Calculated properties

compound & symmetry & case & method & result & lab value \\
\hline
Na$_{3}$VAs$_{2}$ (sodium vanadium arsenide) & No. 72 & - & PBE & cell parameter a 6.860 Å; b 13.67 Å; c 6.027 Å & - \\
ThBiTe & P4/nmm & - & r2SCAN & cell parameter a 4.526 Å; c 9.235 Å; crystallographic density D$_{x}$ 9.981 g/cm³; average nearest-neighbour interatomic distance 3.269 Å & - \\
ordered Si$_{0.5}$Sn$_{0.5}$ & No. 51 & - & PBE & cell parameter a 4.213 Å; b 4.297 Å; c 6.123 Å; crystallographic density D$_{x}$ 4.398 g/cm³; average nearest-neighbour interatomic distance 2.542 Å; shortest Sn–neighbor distance in the first coordination shell 2.625 Å & - \\
MgCd2CoO4 & Cm & -1.5% uniaxial strain along [001] & PBEsol & cell parameter a 5.870 Å; b 3.393 Å; c 10.97 Å; crystallographic density D$_{x}$ 5.652 g/cm³; average nearest-neighbour interatomic distance 2.015 Å; shortest Cd–neighbor distance in the first coordination shell 2.143 Å & - \\
Na$_{4}$TeO$_{5}$ & No. 2 & under biaxial strain of +2.4% in the (001) plane & PBEsol & cell parameter a 5.843 Å; b 5.876 Å; c 8.484 Å; crystallographic density D$_{x}$ 3.882 g/cm³; average nearest-neighbour interatomic distance 2.110 Å; shortest O–neighbor distance in the first coordination shell 1.915 Å & Na4TeO5 (P-1): a = 5.563, b = 5.714, c = 8.462 Å (on the paper's own axes) \\
ordered Ta$_{0.5}$Nb$_{0.5}$As$_{0.5}$P$_{0.5}$ & No. 8 & under biaxial strain of -2.25% in the (010) plane & PBE & cell parameter a 11.81 Å; b 3.499 Å; c 6.612 Å; crystallographic density D$_{x}$ 9.618 g/cm³; average nearest-neighbour interatomic distance 2.539 Å; shortest As–neighbor distance in the first coordination shell 2.592 Å & - \\
Ga$_{5}$AlP$_{3}$As$_{3}$ & No. 8 & uniaxially strained by -1% along [100] & PBEsol & cell parameter a 16.91 Å; b 3.942 Å; c 7.884 Å; crystallographic density D$_{x}$ 4.502 g/cm³; average nearest-neighbour interatomic distance 2.378 Å; shortest Ga–neighbor distance in the first coordination shell 2.353 Å & - \\
silver metaniobate & No. 63 & uniaxially strained by -1% along [001] & PBEsol & cell parameter a 7.751 Å; b 7.854 Å; c 7.766 Å; crystallographic density D$_{x}$ 6.990 g/cm³; average nearest-neighbour interatomic distance 2.071 Å; shortest Ag–neighbor distance in the first coordination shell 2.336 Å & unstrained AgNbO3 (perovskite type): density = 6.782 g/cm³ (X-ray cell volume) \\
TaWS$_{2}$Se$_{2}$ & No. 156 & under biaxial strain of +1.5% in the (0001) plane & PBE+D3(BJ) & cell parameter a 3.339 Å; c 12.30 Å; crystallographic density D$_{x}$ 8.204 g/cm³; average nearest-neighbour interatomic distance 2.491 Å; shortest S–neighbor distance in the first coordination shell 2.437 Å; longest S bond length in the first coordination shell 2.461 Å & - \\
Sr$_{4}$Co$_{2}$In$_{2}$O$_{9}$ (strontium cobalt indium oxide) & No. 69 & - & PBE+U & cell parameter a 8.248 Å; b 8.462 Å; c 15.61 Å & - \\
copper monoxide & No. 131 & - & PBE & cell parameter a 2.944 Å; c 5.160 Å; crystallographic density D$_{x}$ 5.907 g/cm³; average nearest-neighbour interatomic distance 1.957 Å; shortest O–neighbor distance in the first coordination shell 1.957 Å; longest O bond length in the first coordination shell 1.957 Å & CuO (monoclinic, C2/c): density = 6.4 g/cm³ (298 K) \\
Mg$_{2}$HgIn$_{2}$Pb intermetallic & No. 6 & under biaxial strain of -1% in the (010) plane & PBEsol & cell parameter a 6.511 Å; b 4.511 Å; c 9.707 Å; crystallographic density D$_{x}$ 7.996 g/cm³; average nearest-neighbour interatomic distance 3.059 Å; shortest In–neighbor distance in the first coordination shell 3.091 Å & - \\
TmMn$_{2}$Si (thulium manganese silicide) & No. 194 & - & PBE & cell parameter a 5.216 Å; c 15.69 Å & - \\
Zn2HfSnO6 & R3 & - & PBEsol & cell parameter a 5.273 Å; c 14.18 Å; crystallographic density D$_{x}$ 7.646 g/cm³; average nearest-neighbour interatomic distance 2.000 Å & - \\
Co$_{3}$NiSi$_{4}$ (cobalt nickel silicide) & No. 146 & under biaxial strain of -2% in the (0001) plane & PBEsol & cell parameter a 6.091 Å; c 7.774 Å; crystallographic density D$_{x}$ 6.937 g/cm³; average nearest-neighbour interatomic distance 2.281 Å; shortest Si–neighbor distance in the first coordination shell 2.269 Å; longest Si bond length in the first coordination shell 2.759 Å & - \\
tantalum(IV) oxide & No. 205 & - & LDA & cell parameter a 4.993 Å; crystallographic density D$_{x}$ 11.36 g/cm³; average nearest-neighbour interatomic distance 2.041 Å & TaO2 (phase not stated): density = 10 g/cm³ (tetragonal) \\